DFT (r2SCAN) run on ordered CuSnP1.5Sb0.5 [C2] finished: cell volume per atom = 22.9 Å³ per atom
DFT (PBEsol) run on PbZn4SSe4 [I-4m2] finished: cell volume per atom = 24.3 Å³ per atom
DFT (PBEsol) run on Ag2GeS3 [Cc], -3% (001) biaxial strain finished: cell volume per atom = 20.9 Å³ per atom; vs measured: unstrained Ag2GeS3 (Cmc21): volume = 22.06 Å³/atom (diffraction)
DFT (r2SCAN) run on Al6CuPt3Rh2 [Cmmm] finished: cell volume per atom = 13.8 Å³ per atom
DFT (PBEsol) run on CoCuO4 [Cmmm] (remark: doubtful) finished: cell volume per atom = 9.0 Å³ per atom
SevenNet-l3i5 (machine-learned potential) run on Co2FeNiS6 [R3] finished: cell volume per atom = 14.2 Å³ per atom
DFT (LDA) run on NaBiS2 [I41/amd] finished: cell volume per atom = 22.4 Å³ per atom
DFT (PBEsol) run on Ag2CaS4Sn [I-42m] finished: cell volume per atom = 24.7 Å³ per atom
DFT (r2SCAN) run on CsPbBr3 [R-3c] finished: cell volume per atom = 41.0 Å³ per atom; vs measured: CsPbBr3 (Pnma): volume = 39.83 Å³/atom (diffraction)
DFT (PBEsol) run on Co6FeGe [P-6m2] finished: cell volume per atom = 10.7 Å³ per atom
rev-vdW-DF2 run on HfSe4Sn [P-3m1], +1% (0001) biaxial strain finished: cell volume per atom = 26.1 Å³ per atom
PBEsol+D3(BJ) run on LiO2P [P21/m] (remark: doubtful: it relaxed to a cell whose proportions differ from the given one's by over 8%) finished: cell volume per atom = 11.1 Å³ per atom
DFT (r2SCAN) run on Ca2In9La [P4/mmm] finished: cell volume per atom = 26.1 Å³ per atom
MS-B86bl run on Pt [R-3m] finished: cell volume per atom = 15.0 Å³ per atom; vs measured: Pt (Fm-3m): volume = 15.09 Å³/atom (diffraction)
MACE-MPA-0 (machine-learned potential) run on AgO2Rb5S [P4/mmm] finished: cell volume per atom = 32.7 Å³ per atom
hybrid DFT (HSE06) run on Cr2HfN5Ti2 [R3m], +0.8% (0001) biaxial strain finished: cell volume per atom = 9.8 Å³ per atom